Calculated properties

- monoclinic In₃Ga₂AlP₆ in Cm, monoclinic: LDA ΔH_f -0.34 eV per atom
- trigonal ordered Hf₀.₂₅Zr₀.₂₅Ti₀.₅W₂ in P3m1, trigonal, +2.4% biaxial strain in the (0001) plane: PBE atomic volume 18.5 Å3/atom
- orthorhombic tridymite (SiO2) in C2221, +1% uniaxial strain along [010]: Tersoff (force field) energy relative to the unstrained structure 0.447 meV/atom, stress along the uniaxial loading direction (positive for tension) 0.942 GPa
- trigonal ordered Zr₀.₅Ti₀.₅Mo₂N₃ in P3̄m1, trigonal, +2.25% biaxial strain in the (0001) plane: PBEsol electronic DOS in a window of about ±0.4 eV centered on the Fermi energy 0.401 states/eV per atom, energy relative to the unstrained structure 18.84 meV/atom, average in-plane stress (tensile positive) 12.85 GPa
- rhombohedral ordered In₁.₅Al₀.₅O₃ in R3, rhombohedral, -1% biaxial strain in the (10-10) plane: SevenNet-0 (machine-learned potential) atomic volume 11.9 Å3/atom
- monoclinic Na₄SnO₃ in Cc, monoclinic, -0.8% biaxial strain in the (100) plane: PBE0@PBE calculated direct band gap 3.561 eV
- rhombohedral B₆N₅As in R32, rhombohedral: GFN1-xTB (tight binding) hole conductivity effective mass (directional harmonic mean) 0.597 m_0
- monoclinic ordered CuIn₀.₅Al₀.₅O₂ in C2/m, monoclinic, -1% biaxial strain in the (010) plane: PBEsol atomic volume 11.7 Å3/atom
- Li18Ga5Si3 in P3m1: PBEsol electronic DOS in a window of about ±0.4 eV centered on the Fermi energy 0.298 states/eV per atom
- CdSnGe2O7 in C2: HSE06@PBE calculated bandgap 3.64 eV
- orthorhombic BiNbTe₄ in Pmn2₁, orthorhombic: PBE+D3(BJ) electronic DOS in a window of about ±0.4 eV centered on the Fermi energy 0.474 states/eV per atom
- tetragonal Gd₂Cu₆P₅ in I4/mmm, tetragonal: PBE+U atomic volume 15.6 Å3/atom
- tetragonal GdFe₄As₂ in P4₂/mnm, tetragonal: PBE+U magnetic moment per atom 0.07 μB/atom
- zinc-blende ZnTe, +1.6% biaxial strain in the (001) plane: bond-order (force field) (remark: without LO-TO splitting) highest phonon wavenumber at q = 0 (without LO–TO splitting) 239 cm-1 [experiment: unstrained ZnTe (zinc blende, F-43m): highest zone-centre phonon 177 cm⁻¹ (single crystal, 300 K, off-resonance Raman)]
- Sc2O3 in R-3: r²SCAN+rVV10 atomic volume 12.2 Å3/atom [experiment: Sc2O3 (Ia-3): volume 11.80 Å³/atom (diffraction)]
- hexagonal SmCrSn₃ in P6₃/mmc, hexagonal: PBE ΔH_f -0.17 eV per atom
- orthorhombic ordered Hf₀.₂₅Zr₀.₂₅Ti₀.₅Si₂ in Amm2, orthorhombic, +2% biaxial strain in the (001) plane: r²SCAN d_max from Ti to its first coordination shell 2.792 Å, strain along the (001) plane normal -1.440 %
- tetragonal NbTiN₂ in P4/mmm, tetragonal: SevenNet-0 (machine-learned potential) elastic stiffness c44 47.45 GPa, VRH Poisson's ratio 0.352, polycrystalline longitudinal sound velocity 7.905 km s⁻¹, transverse sound velocity v_t of the polycrystalline aggregate 3.778 km s⁻¹, elastic Debye temperature θ_D 579.9 K
- orthorhombic ZrF₄ (zirconium tetrafluoride) in Ccce, orthorhombic: PBE+D3(BJ) ΔH_f -3.65 eV per atom [experiment: ZrF4 (C2/c): formation enthalpy -1911 kJ/mol, or -3.961 eV/atom (298 K, fluorine bomb calorimetry)]
- rock-salt SrO in Fm-3m: SCAN atomic volume 17.2 Å3/atom [experiment: volume 17.19 Å³/atom (298 K, diffraction)]
- orthorhombic Hg₃Cd₃STe₅ in Pmmm, orthorhombic, on the lattice of Pb3Cd3STe5: PBE ⟨d_NN⟩ 3.028 Å, mean bond length between the Hg site and its 6 nearest neighbours 3.140 Å
- tetragonal Pb₂SnTiO₆ in P4mm, tetragonal: rev-vdW-DF2 average electron effective mass 0.55 m_0
- Sc₂Ge₂Se₅, 2D sheet: LDA CBM depth below vacuum 5.08 eV
- zinc-blende indium bismuthide, -2.4% biaxial strain in the (110) plane, other dimensions held: r²SCAN calculated bandgap 0.00 eV
- tetragonal Pd₄Se in P4̄2₁c, tetragonal, +1% biaxial strain in the (001) plane: LAK electronic DOS in a window of about ±0.2 eV centered on the Fermi energy 0.463 states/eV per atom
- monoclinic HfWZr₂Si₄ in Pm, monoclinic, on the lattice of HfWTi2Si4: LDA electronic DOS in a window of about ±0.2 eV centered on the Fermi energy 0.448 states/eV per atom
- Ni3Zn3Ge2 in Pm, +0.5% biaxial strain in the (001) plane: PBEsol lattice parameter a 4.455 Å, lattice parameter b 4.225 Å, c lattice constant 5.327 Å, calculated density 8.571 g/cm3, ⟨d_NN⟩ 2.505 Å, smallest first-neighbour distance of nickel 2.497 Å
- rhombohedral ordered InGa₀.₅Al₀.₅O₃ in R3, rhombohedral: PBEsol lowest optical phonon frequency at Γ (imaginary shown as negative) 138.1 cm-1, relative permittivity ε_r (electronic contribution, averaged over directions) 4.431, orientationally averaged refractive index in the long-wavelength limit 2.105, birefringence Δn (n_e − n_o) -0.007
- cubic BiSn in Fm3̄m, cubic, -1% uniaxial strain along [110]: PBE calculated density 8.431 g/cm3, ⟨d_NN⟩ 3.183 Å, smallest first-neighbour distance of tin 3.183 Å, d_max from Sn to its first coordination shell 3.186 Å, mean transverse normal strain 0.434 %
- BN in P-6m2: GFN1-xTB (tight binding) (remark: doubtful) average electron effective mass 1.53 m_0
- 2H-ScCuO₂, +2.4% biaxial strain in the (10-10) plane: rigid-ion Morse (force field) energy relative to the unstrained structure 16.85 meV/atom, average in-plane stress (tensile positive) 8.357 GPa
- monoclinic Cd₃S₂Se in Cm, monoclinic: PBEsol hole conductivity effective mass (directional harmonic mean) 0.258 m_0